Task: estimate the MS2 result for AsAuCa$_2$ in Fm$\bar{3}$m.
Answer: ΔE$_f$ -0.93 eV atom⁻¹

Q: What does hybrid DFT (HSE06) give for Pd$_4$W in I4/mmm?
A: The ΔE$_f$ is -0.08 eV atom⁻¹.

Task: estimate the DFT (r2SCAN) result for BeSe$_2$TeZn$_2$ in P3m1.
Answer: calculated band gap 1.87 eV

Q: What does DFT (r2SCAN) give for LiSrZnF6 in P312 (-0.75% biaxial strain in the (0001) plane) (remark: without LO-TO splitting)?
A: The highest-frequency Γ mode without LO–TO splitting is 467 cm-1.

Q: What does WC give for La$_4$Sc in R$\bar{3}$m (under 1.5 GPa)?
A: The electronic DOS in a window of about ±0.2 eV centered on the Fermi energy is 1.666 states/eV per atom.

As measured, O3S (P21/c) has a volume of 13.78 Å³/atom (diffraction).
Q: What does r²SCAN+rVV10 give for O$_3$S in P2$_1$/c?
A: The average volume per atom is 12.7 Å3/atom.

Task: estimate the Stillinger-Weber (force field) result for Hg$_4$Se$_2$Te$_3$Zn in R3m.
Answer: average volume per atom 30.1 Å3/atom

Q: What does DFT (LDA) give for Be$_2$SSe in I$\bar{4}$2d (under 10 GPa)?
A: The average volume per atom is 13.7 Å3/atom.

Q: What does DFT-PBEsol give for HfMgPtZn in F$\bar{4}$3m (under 10 GPa)?
A: The frequency of the lowest Γ-point optical mode (negative values denote imaginary frequencies) is 116.4 cm-1.

Q: What does DFT (r2SCAN) give for In$_2$NiPd$_3$ in P$\bar{3}$m1?
A: The frequency of the lowest Γ-point optical mode (negative values denote imaginary frequencies) is 63.09 cm-1.

Q: What does PBEsol+SOC give for AuCoHfZn in F$\bar{4}$3m (remark: not the ground state)?
A: The magnetic moment is 0.23 μB per atom.

Q: What does DFT (r2SCAN) give for O$_8$Sn$_3$Zr in Immm?
A: The average nearest-neighbor distance around Zr (CN = 6) is 2.097 Å.

Task: estimate the PET-OMAD-S (machine-learned potential) result for Ag$_2$S$_2$Se$_2$SiZn in Fmm2.
Answer: frequency of the lowest Γ-point optical mode (negative values denote imaginary frequencies) 38.99 cm-1

Task: estimate the hybrid DFT (HSE06) result for AlLaSe$_2$ in P2$_1$.
Answer: calculated band gap 0.60 eV

Task: estimate the DFT (r2SCAN) result for ZnIn2 in I4/mcm.
Answer: average volume per atom 22.1 Å3/atom

Task: estimate the DFT (r2SCAN) result for Be3CdTe4 in P-43m (remark: without LO-TO splitting).
Answer: highest-frequency Γ mode without LO–TO splitting 469 cm-1